| compound | symmetry | theory | result | measured |
|---|---|---|---|---|
| LaBiF6 | P-6m2, #187 | HSE06 | calculated lowest direct bandgap 7.13 eV | - |
| Fe(OH)Br | C2/m, #12 | r²SCAN+rVV10 | mean atomic volume 14.4 Å^3/atom | - |
| CsCuFeF6 | C2/c, #15 | r²SCAN+U | largest local moment 4.03 μ_B; saturation magnetisation μ_0M_s 0.00 T; energy gain of the FM state over the most stable alternative spin configuration -38 meV per magnetic atom | - |
| CrB2 | P63/mmc, #194 | GGA-PBE | mean atomic volume 7.8 Å^3/atom | CrB2 (P6/mmm): volume 7.82 Å³/atom (diffraction) |
| LaAl2Si2 | P-3m1, #164 | GGA-PBE | volumetric mass density 3.78 g/cm3; formation energy with respect to competing phases -1 meV/atom; energy of cohesion 4.46 eV/atom; N(EF) 0.39 per eV per atom | - |
| LiClO4·H2O | P1, #1 | GW (G0W0 from r²SCAN) | calculated VBM–CBM gap 10.09 eV | - |
| Ba2CuUO6 | I4/mmm, #139 | r²SCAN+U | mean atomic volume 14.9 Å^3/atom | - |
| Sr2Ni3Sb2O12 | C2/m, #12 | r²SCAN | formation energy per atom -1.76 eV/atom | - |
| CaMg2Bi2 | P-3m1, #164 | r²SCANh | mean atomic volume 30.0 Å^3/atom | volume 29.76 Å³/atom (diffraction) |
| shandite-type Rh3Sn2S2 | - | r²SCAN | calculated VBM–CBM gap 0.00 eV | - |
| Ag2MgSiSe4 | I-42m, #121 | r²SCAN+rVV10 | volumetric mass density 4.89 g/cm3; formation energy with respect to competing phases 55 meV/atom; energy of cohesion 3.55 eV/atom | - |
| ThZnAs2 | I4/mcm | r²SCAN | formation energy per atom -0.89 eV/atom | - |
| Rb2CuAuCl6 | C2/m, #12 | HSEsol | formation energy per atom -1.16 eV/atom | - |
| CuNi4O5 | C2/m, #12 | r²SCAN+rVV10 | largest local moment 1.57 μ_B; saturation magnetisation μ_0M_s 0.00 T | - |
| NiAuZn2 | Fm-3m, #225 | r²SCAN | volumetric mass density 11.76 g/cm3; formation energy with respect to competing phases 66 meV/atom; energy of cohesion 2.93 eV/atom; N(EF) 0.40 per eV per atom | - |
| Fe7NiN2 | C2/m, #12 | r²SCAN | volumetric mass density 7.40 g/cm3; formation energy with respect to competing phases 33 meV/atom; energy of cohesion 4.75 eV/atom; N(EF) 0.54 per eV per atom | - |
| RbKCa2P2 | P4/nmm | r²SCAN+rVV10 | calculated VBM–CBM gap 2.15 eV | - |
| CaAuSb | P63mc | GGA-PBEsol | mean atomic volume 23.7 Å^3/atom | CaAuSb (P63/mmc): volume 23.85 Å³/atom (diffraction) |
| Fe4Cr2O9 | Cm, #8 | r²SCAN+U | total magnetic moment per atom 0.00 Bohr magnetons per atom | - |
| Cs2SBr6 | Fm-3m, #225 | DD-RSH-CAM with spin-orbit coupling | calculated VBM–CBM gap 2.95 eV | - |
| TlPbLaSe6 | I422, #97 | r²SCAN | formation energy per atom -0.84 eV/atom | - |
| Eu2O2Te | I4/mmm, #139 | r²SCAN | mean atomic volume 21.2 Å^3/atom | volume 19.88 Å³/atom (diffraction) |
| Mg4Ni2SiO8 | I4/mmm | r²SCAN+U | energy gain of the FM state over the most stable alternative spin configuration -117 meV per magnetic atom | - |
| MgZr2Tl | Fm-3m, #225 | r²SCAN | mean atomic volume 22.1 Å^3/atom | - |